EV93 run on LiCdSb (P63mc) finished: calculated band gap = 0.46 eV
HSE06 run on tetragonal Al₂S₃ (I4₁md), at the lattice parameters of Ga₂S₃ finished: calculated band gap = 4.30 eV [experiment: unstrained Al2S3 (α, P61): band gap = 4.1 eV (300 K)]
r2SCAN+rVV10 run on orthorhombic Zr₃ZnN (Pmmm) finished: calculated band gap = 0.00 eV
SG4 run on CsSnGaF6 (P1), -3.6% uniaxial strain along [001], other dimensions held finished: calculated band gap = 4.37 eV
DD-r2SCANH run on trigonal GaSrNaF₆ (P312) finished: calculated band gap = 12.59 eV
HSE06+D3 run on tetragonal CO₂ (P4₂/mnm), pressure: 4 GPa finished: calculated band gap = 8.51 eV
LDA+SOC run on AgRh2Si (P4/mmm) finished: calculated band gap = 0.00 eV
HSE06 run on trigonal Y₃SeS₂ (P3̄m1) finished: calculated band gap = 0.00 eV
PBEsol run on KBC (P-6m2) (remark: doubtful: the gap is so narrow that the bands may be crossed or inverted) finished: calculated band gap = 0.09 eV
HSE06 run on orthorhombic SnSiC (Imm2), at the lattice parameters of GeSiC finished: calculated band gap = 0.00 eV
HSE06 run on monoclinic Ga₂Ag₂GeO₆ (C2/m) finished: calculated band gap = 2.43 eV
HSE06+D3(BJ) run on ε-InSe, biaxial ε∥ = +1.2%, (0001) plane finished: calculated band gap = 0.92 eV [experiment: unstrained InSe (P-6m2): band gap = 1.31 eV (4 K, near-band-edge photoluminescence peak)]
WC run on Heusler InPd₂Mn, biaxial ε∥ = +0.75%, (001) plane finished: calculated band gap = 0.00 eV
HSE06 run on 15R-SiC (R3m), pressure: 20 GPa finished: calculated band gap = 2.87 eV [experiment: SiC (15R, R3m) at ambient pressure: band gap = 2.9 eV (indirect)]
HSEsol run on rhombohedral TaHf₂C₂ (R3̄m) finished: calculated band gap = 0.00 eV
HSE06 run on hexagonal V₂RuTa₃N₆ (P6̄) finished: calculated band gap = 0.00 eV
evGW@r2SCAN run on rhombohedral Zn₂CsBO₃Cl₂ (R32), biaxial ε∥ = -1.5%, (0001) plane finished: calculated band gap = 7.44 eV
PBEsol0 run on Na2MgGeTe4 (I-4) finished: calculated band gap = 2.38 eV
HSE06 run on cubic IrBaAgH₆ (F4̄3m) finished: calculated band gap = 4.38 eV
PBEsol run on tetragonal Cr₂La₂O₃Se₂ (I4/mmm), at the lattice parameters of La₂Cr₂O₃S₂ finished: calculated band gap = 0.00 eV
HSE06 run on orthorhombic SrP (Immm) finished: calculated band gap = 0.82 eV
r2SCANh run on SiSn (P63mc), +2% biaxial strain in the (0001) plane finished: calculated band gap = 0.65 eV
HSE03 run on rhombohedral SiGe (R3̄m) finished: calculated band gap = 0.70 eV [experiment: Si0.5Ge0.5 (alloy, amorphous): optical gap = 1.45 eV (film, hydrogenated a-Si,Ge:H, about 50 at.% Ge, glow discharge, Tauc plot)]
HSE06+D3 run on SiO2 (Ibam), at 6 GPa finished: calculated band gap = 7.01 eV [experiment: SiO2 (amorphous, fused silica) at ambient pressure: band gap = 8.9 eV]
HSE12 run on cubic GeSi₇C₈ (F4̄3m) finished: calculated band gap = 2.59 eV
optPBE-vdW run on monoclinic H₂AlCoO₄ (Cm) finished: calculated band gap = 0.81 eV
HSE06+D3 run on GeIBr2 (C2/m), at 8 GPa finished: calculated band gap = 2.63 eV
GW (G0W0@r2SCAN) run on monoclinic Cd₂K₂OSe₂ (C2/m), biaxial ε∥ = +3%, (010) plane finished: calculated band gap = 2.41 eV
r2SCAN run on V2Al (I4/mmm) finished: calculated band gap = 0.00 eV
r2SCAN run on trigonal Zn₂Hf (P3̄m1) finished: calculated band gap = 0.00 eV [experiment: Zn2Hf (cubic Laves, MgCu2 type, Fd-3m): band gap = 0 eV (a metal, no gap)]
DD-r2SCANH run on chalcopyrite ZnSiP₂, (100) in-plane biaxial strain of +2%, no out-of-plane cell relaxation finished: calculated band gap = 2.12 eV [experiment: unstrained ZnSiP2 (chalcopyrite, I-42d): band gap = 2.1 eV]
MGGAC run on rhombohedral Cd₅S₄Se (R3m), pressure: 2 GPa finished: calculated band gap = 1.85 eV